Simulation summary

r2SCAN+U run on NiVF4 (Cmmm) finished: formation energy = -2.65 eV/atom
r2SCAN+U run on Na2VF4 (Cmmm) finished: formation energy = -2.97 eV/atom
r2SCAN+rVV10 run on HfSc₂C₂Cl₂ (R3̄m, rhombohedral) finished: formation energy = -1.64 eV/atom
r²SCAN run on KBC₇ (P6̄m2, hexagonal), spin polarization neglected finished: formation energy = -0.13 eV/atom
r²SCAN run on CuSrN (Cmcm, orthorhombic) finished: formation energy = -0.51 eV/atom
HSE06 run on TiPdF₆ (R3̄, rhombohedral) finished: formation energy = -2.77 eV/atom
GGA-PBE run on Cs2AgBi (Cmcm) finished: formation energy = -0.34 eV/atom
HSEsol run on AgLi₄I₅ (I4̄, tetragonal) finished: formation energy = -1.16 eV/atom
r²SCAN run on ZnCu (Cmmm, orthorhombic) finished: formation energy = -0.10 eV/atom [measured: ZnCu (β′, Pm-3m): formation enthalpy = -23.45 kJ/mol (298 K)]
r²SCAN run on LuZn3 (Cmcm) finished: formation energy = -0.32 eV/atom
GGA-PBE run on Al2WO6 (P42/mnm) finished: formation energy = -2.58 eV/atom
r2SCAN+rVV10 run on SrCsTeCl (P4/nmm, tetragonal) finished: formation energy = -2.14 eV/atom
r2SCAN+U run on VB₃O₆ (C2/c, monoclinic) finished: formation energy = -2.59 eV/atom
r2SCAN+U run on NaFeO3 (Pm-3m) finished: formation energy = -1.23 eV/atom
HSEsol run on K₂GeP₂ (Ibam, orthorhombic) finished: formation energy = -0.43 eV/atom
r²SCAN run on Ba2PuTaO6 (Fm-3m) finished: formation energy = -3.31 eV/atom
HSE06 run on BeCO₃ (Ama2, orthorhombic) finished: formation energy = -2.00 eV/atom [measured: BeCO3 (phase not stated): formation enthalpy = -245 kcal/mol (298.15 K)]
GGA-PBE run on CsSbF₆ (Cmcm, orthorhombic) finished: formation energy = -2.55 eV/atom
GGA-PBE run on Hf2Bi (I4/mmm) finished: formation energy = -0.08 eV/atom
r2SCAN+D4 run on α-GaO₂H finished: formation energy = -1.77 eV/atom [measured: formation enthalpy = -705.1 kJ/mol (powder, from solubility measurements and heat-capacity entropy)]
GGA-PBE run on SnZrLa (I4/mmm, tetragonal) finished: formation energy = -0.56 eV/atom
r2SCAN+rVV10 run on Bi₃Te₃BrCl₂ (P31m, trigonal) finished: formation energy = -0.66 eV/atom
GGA-PBE run on WOs (Pnma) finished: formation energy = 0.09 eV/atom
r2SCAN+rVV10 run on SnGeS2 (Pmn21) finished: formation energy = -0.39 eV/atom